{"compound": "K2SnH5F", "space_group": "I4mm", "method": "r²SCAN", "ΔH_f [eV per atom]": -0.57}
{"compound": "In2GeF6", "space_group": "No. 12", "system": "keeping the In2TiF6 lattice", "method": "GGA-PBEsol", "optical transition energy (median) [eV]": 4.995}
{"compound": "CsMnBr3", "space_group": "No. 194", "method": "PBEsol+U", "remark": "not the ground state", "net spin moment [μB/atom]": 1.00}
{"compound": "Cd4SnSe2Te3", "space_group": "No. 44", "method": "PET-OMAD-S (machine-learned potential)", "remark": "without LO-TO splitting", "highest phonon wavenumber at q = 0 (without LO–TO splitting) [cm⁻¹]": 144}
{"compound": "C2H6Cl2SO", "space_group": "No. 4", "system": "under 4 GPa pressure", "method": "HSE06+D3(BJ)", "calculated band gap [eV]": 3.72}
{"compound": "K2MgZrSe3S", "space_group": "P1", "method": "r²SCAN", "directional harmonic mean hole mass ⟨1/m_h*⟩⁻¹ [m0]": 0.712, "energy difference ΔE with respect to the Pm ordered configuration [meV per atom]": 4.410}
{"compound": "MgZnSn2P4O16", "space_group": "No. 12", "system": "biaxial ε_∥ = +3%, (001) plane", "method": "GGA-PBEsol", "atomic volume [A^3/atom]": 12.1}
{"compound": "MgSnTe2", "space_group": "No. 129", "method": "PET-OMAD-S (machine-learned potential)", "Hill-averaged shear modulus G_H [GPa]": 24.56, "E_VRH [GPa]": 62.48, "stiffness matrix element C11 [GPa]": 76.14, "stiffness matrix element C12 [GPa]": 43.99, "stiffness matrix element C13 [GPa]": 14.63, "stiffness matrix element C33 [GPa]": 112.6}
{"compound": "zinc-blende GaSb", "space_group": "F-43m", "system": "-2.4% biaxial strain in the (001) plane", "method": "GGA-PBEsol", "lowest q = 0 optical phonon frequency ν_opt (minus sign if imaginary) [cm⁻¹]": 227.6}
{"compound": "Pt5Li", "space_group": "No. 123", "system": "keeping the Pt5Cu lattice", "method": "r²SCAN", "electronic density of states near the Fermi level (within about 0.2 eV) [states/eV per atom]": 1.269, "Hill-averaged shear modulus G_H [GPa]": 55.80, "E_VRH [GPa]": 146.7, "stiffness matrix element C11 [GPa]": 313.2, "stiffness matrix element C12 [GPa]": 101.5, "stiffness matrix element C13 [GPa]": 109.1}
{"compound": "Te2I", "space_group": "C2/m", "system": "+4.5% shear strain between [001] and [010]", "method": "HSE06+D3", "calculated E_g (direct) [eV]": 1.365, "strain energy per atom [meV per atom]": 2.480, "τ [GPa]": 0.448}
{"compound": "MgAu2Zn6", "space_group": "No. 12", "method": "SevenNet-0 (machine-learned potential)", "ΔH_f [eV per atom]": -0.20}
{"compound": "Ti3ZrBi2P2", "space_group": "No. 164", "system": "P3m1-type order, 4% pairs of dissimilar atoms", "method": "PET-OMat-S (machine-learned potential)", "Debye temperature (elastic) [K]": 326.4}
{"compound": "Bi2O2Se", "space_group": "I4/mmm", "system": "-1.5% uniaxial strain along [100]", "method": "r²SCAN", "remark": "doubtful: the result may have an error that comes from the set-up or the analysis", "electron effective mass [m0]": 0.19, "lab value": "unstrained Bi2O2Se (tetragonal anti-ThCr2Si2 type, I4/mmm): electron mass = 0.17 m_e (single crystal, in the basal plane, Shubnikov-de Haas)"}
{"compound": "ZrRuSi", "space_group": "P-62m", "method": "LAK", "electronic density of states near the Fermi level (within about 0.2 eV) [states/eV per atom]": 0.422}
{"compound": "LiLa2O3H", "space_group": "No. 71", "method": "DD-RSH-CAM", "calculated E_g (direct) [eV]": 4.673}